Computed values

| Formula | Space group | Case | Theory | Remark | Bulk elastic modulus [GPa] | expt. |
|---|---|---|---|---|---|---|
| Hf$_{3}$GeO$_{8}$ | R$\bar{3}$ | - | PBEsol | - | 258 | - |
| Ni$_{3}$Au$_{5}$ | P4mm | - | EAM (force field) | - | 150 | - |
| Fe$_{3}$Sn | Fm$\bar{3}$m | - | PET-OMat-S (machine-learned potential) | - | 99 | - |
| In$_{5}$GaP$_{2}$Sb$_{4}$ | Cm | - | PET-MAD-S 1.6+D3(BJ) (machine-learned potential) | - | 51 | - |
| GePdNi$_{2}$Si$_{4}$ | Pm | - | PET-OMat-S (machine-learned potential) | - | 127 | - |
| YSc$_{4}$N$_{5}$ | R$\bar{3}$m | - | PET-MAD-S 1.6 (machine-learned potential) | - | 181 | - |
| Zr$_{3}$VC$_{4}$ | Pm$\bar{3}$m | - | r²SCAN | - | 238 | - |
| ScInGaN$_{3}$ | P3m1 | - | PBE | - | 137 | - |
| NiS | P42/mmc | - | PET-OMat-S (machine-learned potential) | - | 109 | NiS (NiAs type, P63/mmc): bulk modulus 156 GPa (diamond-anvil powder XRD) |
| CdHgTe$_{2}$ | P$\bar{4}$m2 | - | r²SCAN | - | 40 | - |
| zinc-blende GaP | F-43m | - | PBE | - | 77 | bulk modulus 89.8 GPa (adiabatic, ultrasonic) |
| PdSe2 | Pa-3 | started as pyrite | rVV10 | - | 83 | - |
| B2 cesium chloride | - | - | PBEsol | - | 19 | bulk modulus 18.27 GPa (CsCl structure, 298 K, from single-crystal elastic constants) |
| trigonal Se | P3121 | - | optB88-vdW | doubtful: it relaxed to a cell whose proportions differ from the given one's by over 8% | 24 | bulk modulus 8.3 GPa (298 K) |
| MoSb | Pm-3m | - | revPBE | - | 153 | - |
| Sc$_{4}$In$_{3}$AlN$_{8}$ | Pm | - | MACE-MPA-0 (machine-learned potential) | - | 185 | - |
| Fe | Fm-3m | - | SevenNet-l3i5 (machine-learned potential) | - | 123 | Fe (Im-3m): bulk modulus 165 GPa |
| ScLuO3 | R-3c | - | SevenNet-l3i5+D3(BJ) (machine-learned potential) | - | 137 | - |
| Ni$_{2}$AsSb | P$\bar{6}$m2 | - | PBEsol | - | 141 | - |
| MoCuAl$_{10}$ | R$\bar{3}$ | - | EAM (force field) | - | 77 | - |
| lead(II) telluride | Fm$\bar{3}$m | - | PET-MAD-S 1.6 (machine-learned potential) | - | 38 | bulk modulus 45.6 GPa (rock salt, 0 K, ultrasonic wave velocity in single crystal) |
| GeSi3O8 | P2/m | on the lattice of ZrSi3O8 | PET-MAD-S 1.6+D3(BJ) (machine-learned potential) | - | 176 | - |
| zinc-blende AlP | F-43m | - | PBEsol | - | 87 | bulk modulus 95 GPa |
| rutile germanium oxide | P4$_{2}$/mnm | - | rigid-ion Morse (force field) | - | 281 | bulk modulus 258 GPa (rutile, K' assumed 7) |